We ran PBEsol on a Pt_Cu center in MoSi2-type CuHf2 in I4/mmm (under -0.8% of biaxial strain in the (001) plane, 1 in 9) and found that its density of states within about 0.4 eV of the Fermi level is 0.559 states/eV per atom.

We ran PBEsol on Mg substituting for In in CuAu-I ordered InGaAs2 in P-4m2 (1 in 8) and found that its calculated gap between filled and empty levels is 0.000 eV.

When orthorhombic SnVO4 in Cmmm is calculated with r²SCAN, the volume is 11 Å³ per atom.

We ran PBE+D3(BJ) on a neutral I_Bi center (3-fold site) in β-bismuth monoiodide (24-atom cell) and found that its mean outward shift of the defect site's first shell of neighbours is 0.136 Å and its largest shift of a host atom is 0.655 Å.

When monoclinic ordered Sn0.5Ge0.5Bi2Te4 in C2/m is calculated with r²SCAN, the mean electron effective mass is 0.15 electron masses.

When a β-silicon nitride(0001) slab (5.8 Å film) is calculated with PBE+D3, the surface energy is 2.8 J/m². Experiment gives Si3N4 (phase not stated) a mean surface energy of 1.8 J/m² (powder, clean, not oxidised).

When rhombohedral sodium yttrium sulfide (NaYS2) in R-3m is calculated with HSE06@PBE, the calculated widest gap near the Fermi level is 3.392 eV and the calculated gap between filled and empty levels is 3.392 eV. As measured, NaYS2 (R-3m) has a band gap of 4.01 eV (doped, band edge in photoluminescence excitation).

We ran PBE on marcasite-type copper diselenide and found that its density of states within about 0.2 eV of the Fermi level is 0.475 states/eV per atom.

We ran LDA on a (101)-oriented film of CuNi (about 8 Å thick ({111} on the underlying cubic axes), with Al for the outermost Cu) and found that its mean distance to the nearest neighbour is 2.429 Å, its height between the outermost atoms is 6.243 Å and its distance from a replaced site to the nearest atom of the rest of the film is 2.460 Å.

When an ultrathin sheet of rhombohedral ZnSnSSe in R3m (1 layer) is calculated with rev-vdW-DF2, the cleavage energy is 0.3 J/m².

We ran PW91 on a cubic PdAgLi2(1 1 0) slab in Fm-3m (8.4 Å film) (remark: doubtful) and found that its density of states within about 0.2 eV of the Fermi level is 0.207 states/eV per atom.

When a trigonal AlB2P3(11-20) slab in P3m1 (3.4 Å film) is calculated with r²SCAN, the electron affinity is 4.1 eV.

When a trigonal AlGa2P3(11-20) slab in P3m1 (9.7 Å film) is calculated with PBE, the ionization potential is 5.5 eV.

We ran r²SCAN on a Cd_B center in cristobalite-type boron phosphate (1 in 5) and found that its net spin moment of the cell is 1 μB and its largest spin moment on one atom is 0.089 μB.

When the (100) surface of Cd3F2Br4 in I4/mmm (4.1 Å film) is calculated with PBE, the mean distance to the nearest neighbour is 2.419 Å, the distance between the film's outermost nuclei is 3.685 Å and the shortest distance between two atoms is 1.959 Å.

We ran LDA on a tetragonal Ti2LaKO6(1 0 0) slab in I-42m (10.9 Å film) and found that its electron affinity is 4.2 eV.

We ran PET-OMat-S (machine-learned potential) on the (010) surface of WMoGeSi3 in Amm2 (9.2 Å film) and found that its surface energy is 1.8 J/m².

When orthorhombic SnV3O8 in Immm is calculated with AM05, the calculated band gap is 0.0 eV.

When a Ga_Zn center in tetragonal ZnMg5Se6 in P4/mmm (1 in 4) is calculated with PBEsol, the lattice constant a is 3.833 Å, the lattice constant c is 16.33 Å, the mean distance from the doped site to its 6 nearest neighbours is 2.732 Å and the change in volume per atom is 0.386 %.

When a monoclinic Sn2Pb3S5(0 1 0) slab in C2/m (8.4 Å film) is calculated with PBE, the mean distance to the nearest neighbour is 2.694 Å, the distance between the film's outermost nuclei is 6.649 Å and the shortest distance between two atoms is 2.638 Å.

When tetragonal In2Pd in I4/mmm is calculated with PBEsol, the density of states within about 0.2 eV of the Fermi level is 0.235 states/eV per atom and the mean Fermi velocity is 11.39 10⁵ m/s.

We ran PBE on orthorhombic ordered W0.5Mo0.5GeSi in Amm2 and found that its lattice constant a is 4.640 Å, its lattice constant b is 4.647 Å, its lattice constant c is 8.076 Å, its density is 9.177 g/cm³, its mean distance to the nearest neighbour is 2.648 Å and its shortest distance between two atoms is 2.643 Å.

When an ultrathin sheet of monoclinic ReMo2WS8 in Pm (2 layers) is calculated with PBE+D3(BJ), the work function is 4.3 eV.

When a neutral Nb vacancy in Ta3Nb2C5 in C2/m (30-atom cell, from the pure elements) is calculated with PBE (remark: doubtful: it includes the strain energy of another functional's geometry), the formation energy is 3.8 eV.

We ran PBEsol on a PbSb2O6-type calcium metaantimonate(11-20) slab in P-31m (5.3 Å film) and found that its surface energy is 1.3 J/m².

When an orthorhombic WTa(1 0 0) slab in Cmmm (8.0 Å film) is calculated with r²SCAN, the density of states within about 0.2 eV of the Fermi level is 0.984 states/eV per atom.

We ran B3LYP on monoclinic VTi2HfO8 in Cm and found that its net magnetic moment is 0.1 μB per atom.

When a Mo_Ti center in G-phase Ni16Ti6Ge7 (1 in 6) is calculated with PET-OMat-S (machine-learned potential), the substitution energy is 1.5 eV.

We ran PBEsol on a trigonal Zn3SeTe2(11-20) slab in P3m1 (8.4 Å film) and found that its mean distance to the nearest neighbour is 2.495 Å, its distance between the film's outermost nuclei is 6.954 Å and its shortest distance between two atoms is 2.383 Å.

We ran LDA on Zn substituting for Bi in NaBiF4 in R-3m (1 in 4) (remark: doubtful: the moment doesn't fit the electron count, so bands are partly filled on this k-mesh) and found that its net spin moment of the cell is 0.817 μB and its largest spin moment on one atom is 0.061 μB.

When a Pb_In center (site 2 of 3) in monoclinic ordered In0.6Al0.4As0.2Sb0.8 in Cm (1 in 9) is calculated with PBE, the calculated gap between filled and empty levels is 0.000 eV.

We ran PBEsol on an Au_Ir center in rhombohedral Co3IrGeSi3 in R3 (1 in 4) and found that its lattice constant a is 6.393 Å, its lattice constant c is 7.966 Å, its mean distance from the doped site to its 13 nearest neighbours is 2.651 Å and its change in volume per atom is 1.107 %.